1. fluorite-type CoSi2: r2SCAN λep 0.39, proportion of the total e-ph coupling strength λ carried by the three lowest-lying branches 52 %, critical temperature for superconductivity 0.40 K, Tc^aniso 0.48 K, McMillan superconducting critical temperature 0.48 K, Allen–Dynes Tc 0.49 K [experimental value: superconducting temperature = 1.22 K]
2. BaPtGe in No. 198: PBEsol + spin-orbit coupling λep 0.20, proportion of the total e-ph coupling strength λ carried by the three lowest-lying branches 16 %, critical temperature for superconductivity 0.00 K, Tc^aniso 0.00 K, electronic heat capacity coefficient renormalised by electron-phonon coupling 1.9 mJ/(K² mol of formula units), total DOS at the Fermi level (both spins) 0.22 per eV per atom
3. Pt2Te in No. 194: PBEsol + spin-orbit coupling λep 0.45, proportion of the total e-ph coupling strength λ carried by the three lowest-lying branches 35 %, critical temperature for superconductivity 0.41 K, Tc^aniso 0.53 K, McMillan superconducting critical temperature 0.48 K, Allen–Dynes Tc 0.49 K
4. NbH in No. 66: r2SCAN λep 0.30, proportion of the total e-ph coupling strength λ carried by the three lowest-lying branches 56 %, critical temperature for superconductivity 0.00 K, Tc^aniso 0.00 K, electronic heat capacity coefficient renormalised by electron-phonon coupling 1.5 mJ/(K² mol of formula units), total DOS at the Fermi level (both spins) 0.25 per eV per atom
5. Ti3ZnC in No. 221: r2SCAN λep 0.31, proportion of the total e-ph coupling strength λ carried by the three lowest-lying branches 21 %, critical temperature for superconductivity 0.00 K, Tc^aniso 0.00 K, electronic heat capacity coefficient renormalised by electron-phonon coupling 9.0 mJ/(K² mol of formula units), total DOS at the Fermi level (both spins) 0.58 per eV per atom
6. Mg2Pd in Fd-3m: r2SCAN λep 0.27, proportion of the total e-ph coupling strength λ carried by the three lowest-lying branches 10 %, critical temperature for superconductivity 0.00 K, Tc^aniso 0.00 K, electronic heat capacity coefficient renormalised by electron-phonon coupling 3.3 mJ/(K² mol of formula units), total DOS at the Fermi level (both spins) 0.37 per eV per atom
7. OsB2 in P63/mmc: r2SCAN λep 0.65, proportion of the total e-ph coupling strength λ carried by the three lowest-lying branches 64 %, critical temperature for superconductivity 4.7 K, Tc^aniso 6.8 K, McMillan superconducting critical temperature 5.4 K, Allen–Dynes Tc 5.6 K [experimental value: OsB2 (Pmmn): superconducting temperature = 2.1 K (by heat capacity, on a single crystal); OsB2 (orthorhombic, Pmmn): electron–phonon coupling constant = 0.41 (ceramic, by McMillan's formula, heat capacity and Tc)]
8. Sc3RhGaAl2Ge2 in No. 38: r2SCAN λep 0.29, proportion of the total e-ph coupling strength λ carried by the three lowest-lying branches 16 %, critical temperature for superconductivity 0.00 K, Tc^aniso 0.00 K, electronic heat capacity coefficient renormalised by electron-phonon coupling 7.9 mJ/(K² mol of formula units), total DOS at the Fermi level (both spins) 0.29 per eV per atom
9. SmPdTl in No. 189: r2SCAN λep 0.50, proportion of the total e-ph coupling strength λ carried by the three lowest-lying branches 24 %, critical temperature for superconductivity with the 4f electrons treated as nonmagnetic 0.65 K, Tc (anisotropic gap, no 4f moments) 0.68 K, McMillan Tc neglecting 4f magnetic moments 0.75 K, Allen–Dynes Tc neglecting 4f magnetic moments 0.76 K
10. TiTc in No. 221: r2SCAN λep 0.45, proportion of the total e-ph coupling strength λ carried by the three lowest-lying branches 63 %, critical temperature for superconductivity 0.88 K, Tc^aniso 0.98 K, McMillan superconducting critical temperature 1.0 K, Allen–Dynes Tc 1.0 K
11. L12 Cu3Al: r2SCAN λep 0.28, proportion of the total e-ph coupling strength λ carried by the three lowest-lying branches 47 %, critical temperature for superconductivity 0.00 K, Tc^aniso 0.00 K, electronic heat capacity coefficient renormalised by electron-phonon coupling 3.4 mJ/(K² mol of formula units), total DOS at the Fermi level (both spins) 0.28 per eV per atom
12. Sc3As2S in No. 71: r2SCAN λep 0.22, proportion of the total e-ph coupling strength λ carried by the three lowest-lying branches 11 %, critical temperature for superconductivity 0.00 K, Tc^aniso 0.00 K, electronic heat capacity coefficient renormalised by electron-phonon coupling 4.9 mJ/(K² mol of formula units), total DOS at the Fermi level (both spins) 0.28 per eV per atom
13. Sc6Rh7Al16 in No. 225: r2SCAN λep 0.39, proportion of the total e-ph coupling strength λ carried by the three lowest-lying branches 21 %, critical temperature for superconductivity 0.24 K, Tc^aniso 0.33 K, McMillan superconducting critical temperature 0.28 K, Allen–Dynes Tc 0.29 K
14. LaRh in No. 63: r2SCAN λep 0.23, proportion of the total e-ph coupling strength λ carried by the three lowest-lying branches 40 %, critical temperature for superconductivity 0.00 K, Tc^aniso 0.00 K, electronic heat capacity coefficient renormalised by electron-phonon coupling 1.9 mJ/(K² mol of formula units), total DOS at the Fermi level (both spins) 0.33 per eV per atom
15. La3Pd3Ge in Imm2: r2SCAN λep 0.48, proportion of the total e-ph coupling strength λ carried by the three lowest-lying branches 36 %, critical temperature for superconductivity 0.47 K, Tc^aniso 0.57 K, McMillan superconducting critical temperature 0.55 K, Allen–Dynes Tc 0.56 K
16. IrSn2 in No. 225: PBEsol + spin-orbit coupling λep 0.47, proportion of the total e-ph coupling strength λ carried by the three lowest-lying branches 52 %, critical temperature for superconductivity 0.59 K, Tc^aniso 0.61 K, McMillan superconducting critical temperature 0.69 K, Allen–Dynes Tc 0.70 K [experimental value: superconducting temperature = 0.78 K]